DFT results

CsCl-type AgLa in #221 by r2SCAN+rVV10 -> incompressibility 58 GPa; vs observed: bulk modulus 48.9 GPa (270 K, from measured elastic constants)
Na2Te in #225 by r2SCANh -> a-axis lattice constant 7.279 Å; vs observed: a = 7.329 Å (antifluorite)
hexagonal CrH in P63/mmc by r²SCAN -> volume per atom 7.8 Å^3/atom
CdP4 in #14 by r2SCAN+D3 -> volume per atom 20.3 Å^3/atom; vs observed: volume 20.67 Å³/atom (diffraction)
rock-salt NaBr in #225 by OFR2 -> c33 53.3 GPa, c44 11.0 GPa, c66 11.0 GPa; vs observed: C44 9.96 GPa (cubic, single crystal, 298 K)
antifluorite Rb2O in Fm-3m by revPBE -> computed lowest direct bandgap 1.80 eV
zircon (ZrSiO4) by HSE -> volume per atom 10.9 Å^3/atom; vs observed: volume 10.93 Å³/atom (diffraction)
cubic Y2O3 in #206 by SCAN -> E_f -3.91 eV/atom; vs observed: formation enthalpy -1905.3 kJ/mol (298 K)
theta-Fe3C by GGA-PBEsol -> a-axis lattice constant 4.934 Å, unit-cell parameter b 6.681 Å, cell length c 4.369 Å; vs observed: a = 5.09 Å (oP16, on the paper's own axes)
covellite CuS in P63/mmc by revPBE+D3 (remark: without LO-TO splitting) -> highest phonon wavenumber at q = 0 (without LO–TO splitting) 465 cm⁻¹; vs observed: CuS (P63/mmc): highest zone-centre phonon 475 cm⁻¹ (film, Raman spectroscopy)
columbite Nb2CoO6 by revPBE (remark: of the electrons alone, at long wavelengths) -> optical index n 2.65, birefringence 0.231
FeCr2O4 in Fd-3m by r2SCANh -> E_f -2.27 eV/atom; vs observed: formation enthalpy -341.9 kcal/mol (298 K)
Mo5Ge3 in P63/mcm by rVV10 -> m_spin(Mo) 0.00 Bohr magnetons
wurtzite ZnO in P63mc by BEEF-vdW -> c33 197 GPa, c44 37.9 GPa, c66 42.4 GPa; vs observed: C33 218 GPa (zincite, single crystal, 298 K), C44 42.47 GPa (hexagonal, single crystal, 298 K), C66 40 GPa (single crystal, Brillouin scattering)
CuF in #216 by BEEF-vdW, with its ensemble's spread -> E_f -0.93 eV/atom
C15 Zn2Hf by HSEsol -> E_f -0.25 eV/atom
ZrSnS3 in Pnma by LAK -> E_f -1.30 eV/atom
chalcopyrite InAgTe2 by RPBE -> E_f -0.33 eV/atom; vs observed: formation enthalpy -115.1 kJ/mol (powder, 298 K, solid-state EMF at 420-489 K)
K2Si4O9 in #176 by r²SCAN -> a-axis lattice constant 6.614 Å, cell length c 9.531 Å; vs observed: a = 6.612, c = 9.51 Å (high-pressure phase K2SiSi3O9)
galena (PbS) in #225 by LAK (remark: negative for an imaginary frequency, so the structure is unstable in this method) -> ωTO(Γ) -59.5 cm⁻¹; vs observed: zone-centre TO phonon 67 cm⁻¹ (NaCl type, 77 K)
orthorhombic NbAgO3 in #57 by PBE0 -> E_f -1.96 eV/atom
Cu3Bi6S10I in #62 by r2SCAN0 -> volume per atom 24.1 Å^3/atom; vs observed: volume 23.98 Å³/atom (296 K, diffraction)
pyrite-type PtSb2 in Pa-3 by vdW-DF2 -> P-wave velocity 3.64 km s⁻¹, vT 2.04 km s⁻¹, Debye temp. 224 K; vs observed: Debye temperature 330 K (pyrite, single crystal, 0 K, calorimetric, approximate)
hcp Tb by LDA -> a-axis lattice constant 3.476 Å, cell length c 5.506 Å; vs observed: a = 3.601, c = 5.693 Å (α (hcp), 293 K)
zinc-blende BP in F-43m by BLYP -> ωTO(Γ) 775 cm⁻¹; vs observed: zone-centre TO phonon 800 cm⁻¹ (zincblende, Raman)
red bronze KMo3O9 in C2/m by LDA -> computed lowest direct bandgap 0.78 eV
CdO in #225 by BEEF-vdW (remark: the same as without the splitting, since it is a metal in BEEF-vdW) -> NAC-corrected ω_max at Γ 228 cm⁻¹; vs observed: zone-centre LO phonon 65.5 meV
tetragonal Na3SbS4 in P-421c by B3LYP -> volume per atom 27.1 Å^3/atom; vs observed: volume 23.39 Å³/atom (diffraction)
K3SbS4 in Cmc21 by r2SCAN0 -> computed bandgap energy 4.47 eV
LuAu2 in I4/mmm by rVV10 -> E_f -0.86 eV/atom
Lu in #194 by GGA-PBEsol -> incompressibility 51 GPa; vs observed: bulk modulus 50 GPa
beryl (Al2Be3Si6O18) by r²SCAN -> high-frequency dielectric constant 2.41